Calculated properties

* RbLi3Al4H4 (Pm): HSE06 calculated smallest valence-to-conduction band gap at the same k-point 0.906 eV
* CrAgF<sub>5</sub> (Immm), spins alternating (110) planes: PBEsol cell volume per atom 14.5 Å^3/atom
* Al<sub>6</sub>Ag<sub>2</sub>CoRu (P3m1), -3.6% biaxial strain in the (10-10) plane, other dimensions held: r2SCAN calculated electronic band gap 0.00 eV
* 4Hb-TaSe<sub>2</sub> (P6<sub>3</sub>/mmc): r2SCAN density of electronic states g(E) within roughly 0.4 eV on either side of the Fermi level 0.532 states/eV per atom
* rutile MgF<sub>2</sub>, +1% biaxial strain in the (110) plane: QSGW calculated smallest valence-to-conduction band gap at the same k-point 13.65 eV; vs experimental value: unstrained MgF2 (P42/mnm): band gap = 12.4 eV (reflectance)
* GeMoF<sub>6</sub> (R-3): r2SCAN net magnetic moment μ 0.25 Bohr magnetons per atom
* MnTlF<sub>6</sub> (R-3): TASK (remark: doubtful: the gap is so narrow that the bands may be crossed or inverted) calculated electronic band gap 0.14 eV
* CoRu<sub>2</sub>Si (F-43m): MACE-MPA-0 (machine-learned potential) (remark: without LO-TO splitting) highest-frequency Γ mode without LO–TO splitting 219 cm⁻¹
* C<sub>5</sub>FeO<sub>5</sub> (C2/c), +2% biaxial strain in the (001) plane: HISS calculated electronic band gap 5.43 eV
* IrNaCs<sub>2</sub>Cl<sub>6</sub> (Fm-3m), on the lattice of Cs2AgIrCl6: HSE06 average electron effective mass 0.64 mₑ
* C<sub>4</sub>Cl<sub>3</sub>CoO<sub>4</sub>Si (R3), at 3 GPa: LDA average electron effective mass 5.82 mₑ
* AlFe<sub>4</sub>CuTe<sub>8</sub> (P-42m): PET-OMat-S (machine-learned potential) (remark: not the ground state) formation energy from the elements 0.09 eV atom⁻¹
* NiTl<sub>2</sub>Cl<sub>5</sub> (I4mm): r2SCAN formation energy from the elements -0.99 eV atom⁻¹
* Ni3Ag (Pmm2): SevenNet-l3i5 (machine-learned potential) B<sub>0</sub> 166 GPa
* In<sub>2</sub>AgAu<sub>9</sub> (I4/mmm), I4/mmm order with 56% unlike pairs: SevenNet-0 (machine-learned potential) E − E(P4/mmm ordering) -7.551 meV per atom
* LuTaO4 (Cmc21), +1% uniaxial strain along [001]: LAK average electron effective mass 1.66 mₑ